monoclinic SnSiGe (space group Cm, No. 8), -0.8% biaxial strain in the (100) plane / GFN1-xTB (tight binding) (remark: without LO-TO splitting) / highest zone-center phonon frequency: 383 cm-1
tetragonal Ba2Pd4PSi3 (space group P4mm, No. 99) / PET-OMat-S (machine-learned potential) (remark: without LO-TO splitting) / highest zone-center phonon frequency: 343 cm-1
PtS2, sheet / DFT (PBE) (remark: without LO-TO splitting) / highest zone-center phonon frequency: 326 cm-1
rock-salt CsCl (space group Fm-3m, No. 225) / DFT (PBEsol) (remark: without LO-TO splitting) / highest zone-center phonon frequency: 98 cm-1; vs observed: CsCl (Pm-3m): highest zone-centre phonon = 101 cm⁻¹ (film, far-infrared transmission)
orthorhombic MgCdZnO3 (space group Imm2, No. 44) / DFT (PBE) (remark: without LO-TO splitting) / highest zone-center phonon frequency: 531 cm-1
orthorhombic WAsO5 (space group Pnma, No. 62) / SevenNet-l3i5 (machine-learned potential) (remark: without LO-TO splitting) / highest zone-center phonon frequency: 1011 cm-1
monoclinic Sb3AlPAs3 (space group Pm, No. 6), on the lattice of In3AlPAs3 / PET-OMAD-S (machine-learned potential) (remark: without LO-TO splitting) / highest zone-center phonon frequency: 390 cm-1
alpha-Hf / PET-OMat-S (machine-learned potential) (remark: without LO-TO splitting) / highest zone-center phonon frequency: 97 cm-1
cubic Ru2NiAl (space group Fm-3m, No. 225), at 6 GPa / SevenNet-l3i5 (machine-learned potential) (remark: without LO-TO splitting) / highest zone-center phonon frequency: 303 cm-1
wurtzite BAs / LAK (remark: without LO-TO splitting) / highest zone-center phonon frequency: 714 cm-1; vs observed: BAs (zinc blende, F-43m): highest zone-centre phonon = 698 cm⁻¹ (single crystal, 294 K, Raman spectroscopy)
tetragonal TiTaW2Mo4 (space group P4/mmm, No. 123) / EAM (force field) (remark: without LO-TO splitting) / highest zone-center phonon frequency: 287 cm-1
rock-salt ZrN / DFT-LDA (remark: without LO-TO splitting) / highest zone-center phonon frequency: 515 cm-1
cubic AlSb (space group F-43m, No. 216), -1.6% uniaxial strain along [110] / DFT (PBE) (remark: without LO-TO splitting) / highest zone-center phonon frequency: 309 cm-1; vs observed: unstrained AlSb (F-43m): highest zone-centre phonon = 319 cm⁻¹ (infrared reststrahlen reflectivity)
ReSSe (space group R3m) / optB88-vdW (remark: without LO-TO splitting) / highest zone-center phonon frequency: 352 cm-1
orthorhombic LiScSTe (space group Pmm2, No. 25), -2% biaxial strain in the (001) plane / PET-OMat-S (machine-learned potential) (remark: without LO-TO splitting) / highest zone-center phonon frequency: 414 cm-1
cubic HgTe (space group F-43m, No. 216), +2.4% uniaxial strain along [001], other dimensions held / MACE-MPA-0+D3(BJ) (machine-learned potential) (remark: without LO-TO splitting) / highest zone-center phonon frequency: 102 cm-1; vs observed: HgTe (zinc blende, F-43m): highest zone-centre phonon = 116 cm⁻¹ (film, 1.5 K, resonant Raman scattering)